DFT results

Ba<sub>3</sub>GeSn<sub>2</sub>O<sub>9</sub> (space group No. 164) by SevenNet-0 (machine-learned potential) => Voigt–Reuss–Hill shear modulus 86.25 GPa, Hill Young's modulus E<sub>H</sub> 213.4 GPa, single-crystal elastic constant C11 256.6 GPa, single-crystal elastic constant C12 79.62 GPa, single-crystal elastic constant C13 70.17 GPa, single-crystal elastic constant C33 264.2 GPa
15R-ZnS (space group R3m), -4.5% uniaxial strain along [1-100] by DFT-r2SCAN => frequency of the lowest Γ-point optical mode (negative values denote imaginary frequencies) 47.19 cm-1, orientationally averaged electronic relative permittivity ε<sub>r</sub>,∞ 5.430, polarization-averaged long-wavelength refractive index 2.330; vs lab value: unstrained ZnS (phase not stated): electronic permittivity = 5.2, refractive index = 2.356 (Ag-activated)
titanium monoselenide (TiSe) (space group No. 187), fixed TiS cell by DFT-r2SCAN (remark: without LO-TO splitting) => top zone-centre optical mode 352 cm-1
Ca<sub>2</sub>NiPd (space group No. 225) by DFT-PBEsol => ΔE<sub>f</sub> -0.3 eV atom⁻¹
ordered Cd<sub>0.75</sub>Zn<sub>0.25</sub>O (space group No. 6) by SOGGA11-X => calculated lowest direct bandgap 3.187 eV; vs lab value: Cd0.75Zn0.25O (alloy, Fm-3m): optical gap = 2.8 eV
MgZn2S3 (space group P31m) by evGW@r2SCAN => calculated lowest direct bandgap 4.529 eV
KH2PO3S (space group Cm) by DFT-PBEsol => ΔE<sub>f</sub> -1.6 eV atom⁻¹
MgHgCd2Te4 (space group Cm) by DFT-PBEsol => volume 34 Å³ per atom
Cd<sub>6</sub>TeSe<sub>5</sub> (space group No. 157) by GLLB-SC => m<sub>e</sub>* 0.09 m_e
low cristobalite (silica), (110)-plane biaxial strain: -1% by BEEF-vdW => volume 14 Å³ per atom; vs lab value: unstrained SiO2 (P41212): volume = 14.27 Å³/atom (296 K, diffraction)
Cd2HgZn3S6 (space group P3m1), +2% biaxial strain in the (10-10) plane, other dimensions held by DFT-HSE06 => calculated lowest direct bandgap 1.709 eV
yttrium orthovanadate (YVO<sub>4</sub>) (space group No. 125) by DFT (LDA) => volume 11 Å³ per atom; vs lab value: YVO4 (I41/amd): volume = 13.28 Å³/atom (diffraction)